Compound, Symmetry, Case, lab value, Theory, Result
L12 Mg3Sn, -, -, "Mg3Sn (Pm-3m): a = 4.53 Å (nanostructure, aberration-corrected STEM)", DFT (PBEsol), lattice constant a 4.447 Å; theoretical density 3.618 g/cm^3; average distance from each atom to its closest neighbor 3.145 Å; minimum atomic pair distance r_min 3.145 Å
PtGa, "P213, cubic", "Hg_Ga, 1 in 16", -, DFT (PBE), lattice constant a 5.000 Å; average of the 7 shortest interatomic distances from the doping site 2.822 Å; volumetric strain based on volume per atom 1.678 %
BaSrRh4Ge4, "C2/m, monoclinic", -, -, DFT (PBEsol), lattice constant a 11.86 Å; b lattice parameter 4.179 Å; unit-cell edge length c 8.366 Å; theoretical density 7.938 g/cm^3; average distance from each atom to its closest neighbor 2.605 Å; β (conventional cell) 110.6 deg
TaAl3, -, "thin (100)-oriented layer, about 8 Å thick", -, DFT (PBE), lattice constant a 3.859 Å; b lattice parameter 8.568 Å; average distance from each atom to its closest neighbor 2.715 Å; z_max − z_min of the atomic positions 5.895 Å
ordered Ge0.5Si0.5O2, "Pc, monoclinic", -, -, DFT (PBEsol), lattice constant a 5.030 Å; b lattice parameter 5.110 Å; unit-cell edge length c 8.635 Å
GeSi2N4, "Pm, monoclinic", "Al_Ge (site 1 of 2), 1 in 4", -, r2SCAN meta-GGA, lattice constant a 7.751 Å; b lattice parameter 2.958 Å; unit-cell edge length c 7.754 Å; average of the 4 shortest interatomic distances from the doping site 1.814 Å; volumetric strain based on volume per atom 0.173 %
TiZrCN, R3m, "B substituting for C, 1 in 7", -, r2SCAN meta-GGA, lattice constant a 3.178 Å; unit-cell edge length c 15.55 Å; average of the 6 shortest interatomic distances from the doping site 2.266 Å; volumetric strain based on volume per atom 0.840 %
monoclinic HfO2, "P21/c, monoclinic", "Y_Hf, 1 in 8", -, DFT (PBEsol), lattice constant a 5.195 Å; b lattice parameter 5.183 Å; unit-cell edge length c 5.300 Å; average of the 7 shortest interatomic distances from the doping site 2.260 Å; volumetric strain based on volume per atom 2.606 %
HfNiSi2, "Pmn21, orthorhombic", -, -, DFT (PBEsol), lattice constant a 3.837 Å; b lattice parameter 5.615 Å; unit-cell edge length c 5.120 Å; theoretical density 8.831 g/cm^3; average distance from each atom to its closest neighbor 2.438 Å; minimum atomic pair distance r_min 2.351 Å
Sn2PtS4Se2, "P3m1, trigonal", "Sb_Se (next to 3 Pt), 12.5% Sb", -, PBE+D3(BJ), lattice constant a 3.733 Å; unit-cell edge length c 16.14 Å; average of the 3 shortest interatomic distances from the doping site 2.632 Å; volumetric strain based on volume per atom -0.445 %
ZnGeO3 ilmenite, -, "Sb_Ge, 1 in 8", -, DFT (PBEsol), lattice constant a 5.046 Å; unit-cell edge length c 13.92 Å; average of the 6 shortest interatomic distances from the doping site 2.058 Å; volumetric strain based on volume per atom 3.236 %
TiTaRu2, P4/mmm, -, -, DFT (PBEsol), lattice constant a 3.068 Å; unit-cell edge length c 6.281 Å
InAlAsSb, "R3m, rhombohedral", "Se_As, 1 in 7", -, DFT (PBEsol), lattice constant a 4.328 Å; unit-cell edge length c 21.32 Å; average of the 4 shortest interatomic distances from the doping site 2.703 Å; volumetric strain based on volume per atom 0.962 %
WZrSeTe3, "P3m1, trigonal", -, -, rev-vdW-DF2, lattice constant a 3.655 Å; unit-cell edge length c 13.73 Å
ordered Mg0.5Zn0.5Cl2, "C2/m, monoclinic", -, -, PBE+D3(BJ), lattice constant a 11.92 Å; b lattice parameter 3.589 Å; unit-cell edge length c 6.211 Å; theoretical density 2.938 g/cm^3; average distance from each atom to its closest neighbor 2.480 Å; average distance from Zn to its 6 nearest neighbors 2.476 Å
ordered Sc0.8Al0.2N, "R-3m, rhombohedral", -, -, DFT (PBEsol), lattice constant a 3.109 Å; unit-cell edge length c 37.90 Å
HfTiN, "Cmmm, orthorhombic", "B_N (next to 4 Hf and 2 Ti), 1 in 8", -, DFT (PBE), lattice constant a 7.066 Å; b lattice parameter 7.582 Å; unit-cell edge length c 3.183 Å; average of the 6 shortest interatomic distances from the doping site 2.256 Å; volumetric strain based on volume per atom 1.938 %
CsGeBrI2, "Pmm2, orthorhombic", "Se_I (site 1 of 3), 25% Se", -, DFT (PBEsol), lattice constant a 5.018 Å; b lattice parameter 8.146 Å; unit-cell edge length c 9.178 Å; average of the 2 shortest interatomic distances from the doping site 2.579 Å; volumetric strain based on volume per atom -2.400 %
CoPd, "P-6m2, hexagonal", -, -, DFT (PBEsol), lattice constant a 2.657 Å; unit-cell edge length c 4.196 Å; theoretical density 10.70 g/cm^3; average distance from each atom to its closest neighbor 2.599 Å; minimum atomic pair distance r_min 2.599 Å
RuNiSi4, "P4/mmm, tetragonal", "Ir_Ru, 1 in 4", -, DFT (PBE), lattice constant a 3.918 Å; unit-cell edge length c 5.606 Å; average of the 8 shortest interatomic distances from the doping site 2.473 Å; volumetric strain based on volume per atom 0.489 %
Hf2CSi, Pmn21, -, -, DFT (PBEsol), lattice constant a 3.198 Å; b lattice parameter 7.077 Å; unit-cell edge length c 5.453 Å; theoretical density 10.69 g/cm^3; average distance from each atom to its closest neighbor 2.348 Å; minimum atomic pair distance r_min 2.208 Å
Cr3Si-type Nb3Al, -, "Zr_Nb, 16.7% Zr", -, r2SCAN meta-GGA, lattice constant a 5.236 Å; average of the 14 shortest interatomic distances from the doping site 3.062 Å; volumetric strain based on volume per atom 3.304 %
LaYH2O4, Pm, -, -, DFT (PBEsol), lattice constant a 4.341 Å; b lattice parameter 3.742 Å; unit-cell edge length c 6.159 Å
ordered Sc0.75Al0.25N, "Pmmm, orthorhombic", under +0.75% of biaxial strain in the (100) plane ({110} on the underlying cubic axes), -, DFT (PBEsol), lattice constant a 3.084 Å; b lattice parameter 4.450 Å; unit-cell edge length c 6.210 Å